Simulation summary

According to PBEsol, AlO3Sc (R32) has a G_VRH of 105.6 GPa, a modulus of elasticity (Hill average) of 271.6 GPa, a C11 of 377.2 GPa and a C12 of 162.2 GPa. In experiments on AlO3Sc (perovskite, Pnma), the shear modulus is 140 GPa (isotropic aggregate). According to PBE+D3(BJ), a 2D slab of S5SeSn3 (R3) (thickness 1 layer) (remark: doubtful) has a conduction band minimum below the vacuum level of 5.23 eV. At the PBEsol level, the (10-11) facet of corundum-type O3Ti2 (R-3c) (film thickness 6.3 Å) shows a mean density of states in a window of roughly ±0.2 eV centred on EF of 0.422 states/eV per atom. According to PBE0@PBE, the (10-10) facet of 2H-SZn (film thickness 6.6 Å) has a calculated band gap of 4.34 eV. Measurements on bulk SZn (2H, P63mc) find a band gap of 3.91 eV (2 K, gap at Gamma). At the PBEsol level, SnPb3Se4 (Pm-3m) (remark: doubtful: the result may have an error that comes from the set-up or the analysis) shows a G_VRH of 29.90 GPa, a modulus of elasticity (Hill average) of 75.93 GPa, a Hill-averaged Poisson ratio of 0.270, a polycrystalline longitudinal sound velocity of 3.472 km/s, a polycrystalline shear wave velocity of 1.950 km/s and a θD^el of 213.1 K. At the LDA (VWN) level, the (11-20) surface of ReRu (R-3m) (6.8 Å film) (remark: doubtful: it includes the strain energy of another functional's geometry) shows a surface energy σ of 3.53 J/m². At the WC level, the (100) facet of Ge4TaW (Cmmm) (film thickness 7.1 Å) (remark: doubtful: it includes the strain energy of another functional's geometry) shows a surface energy σ of 1.98 J/m². At the r²SCAN+rVV10 level, Sb substituting for Se (next to 3 W) in TaWS2Se2 (P3m1) (1 in 8) shows a mean density of states in a window of roughly ±0.4 eV centred on EF of 0.542 states/eV per atom. According to PBE, Nb at the Zr position (4-fold site) in GeO8Zr3 (I-42m) (1 out of 6) has a lattice parameter along the a axis of 5.039 angstrom, a lattice constant c of 10.57 angstrom, a doped-site bond distance d_avg, averaged over the 4 nearest neighbours of 1.985 angstrom and a relative variation of the volume per atom of -0.540 %. At the PBEsol level, CHfN2Ti2 (Imm2) shows an E_form of -1.63 eV per atom. At the r2SCAN level, a 2D slab of 3R graphite (C) (number of layers: 3) (remark: doubtful) shows an E_vac − EF of 4.35 eV. Experiment gives C (graphene monolayer, P63/mmc) a work function of 4.65 eV (monolayer, ultraviolet photoemission spectroscopy). At the PET-OMat-S+D3(BJ) (machine-learned potential) level, HfS5Se5Sn3Zr (P3m1) shows a G_VRH of 21.29 GPa, a modulus of elasticity (Hill average) of 53.45 GPa, a C11 of 118.6 GPa, a C12 of 31.75 GPa, a C13 of 13.45 GPa and a C33 of 35.21 GPa. According to LAK, the (010) surface of SnSiO4 (Cmmm) (9.7 Å film) has a valence band maximum below the vacuum level of 7.29 eV. At the PBE level, S at the N position in wurtzite BN (1 out of 18) (remark: doubtful) shows a cell spin magnetic moment of 0.312 μ_B and a maximum atom-resolved spin moment of 0.027 μ_B. According to MACE-MPA-0 (machine-learned potential), a neutral Se-site vacancy (site 1 of 5) in CdMg4Se5 (Cm) (30-atom supercell, elemental reference states) has a formation energy E_f of 3.59 eV. According to PBEsol, the (11-20) facet of alpha-GaLiO2 (film thickness 4.4 Å) has an average nearest-neighbor distance of 1.896 angstrom, a slab thickness between the outermost nuclei of 2.899 angstrom and a minimum distance between any two atoms of 1.808 angstrom. At the r2SCAN level, the (11-20) facet of Si-XII (16.4 Å thick hydrogen-passivated film) shows a valence band maximum below the vacuum level of 4.48 eV. According to PET-OMat-S (machine-learned potential), the (100) facet of C54-Si2Ti (film thickness 6.0 Å) has a surface energy σ of 2.01 J/m². According to SCAN, the (100) surface of Cu3In2AlO6 (C2/m) (14.1 Å film) has a valence band maximum below the vacuum level of 5.94 eV. At the r²SCAN+rVV10 level, the (11-20) facet of AlAsInP (R3m) (film thickness 12.2 Å) shows a conduction band minimum below the vacuum level of 4.10 eV. At the PBEsol level, the (110) facet of GePbSSe (Pmn21) (film thickness 7.6 Å) shows a conduction band minimum below the vacuum level of 3.66 eV. At the PBE level, Ti4GaAl3 (Pmmm) shows a lattice parameter along the a axis of 2.825 angstrom, a cell parameter along the b axis of 5.639 angstrom, a lattice constant c of 8.088 angstrom, a calculated density of 4.410 g cm⁻³, an average nearest-neighbor distance of 2.817 angstrom and an average distance from Ti to its 12 nearest neighbors of 2.835 angstrom. At the PBE level, H4LiNa3 (Pm-3m) shows a harmonic average of the effective mass of holes over crystal directions of 1.031 m₀, a G_VRH of 21.79 GPa, a modulus of elasticity (Hill average) of 50.65 GPa, a highest zone-center phonon frequency of the computed cell of 903.0 cm⁻¹, a Hill-averaged Poisson ratio of 0.163 and a polycrystalline longitudinal sound velocity of 6.474 km/s. According to EAM (force field), Mo5W2 (C2/m) has a G_VRH of 133.0 GPa and a modulus of elasticity (Hill average) of 346.4 GPa.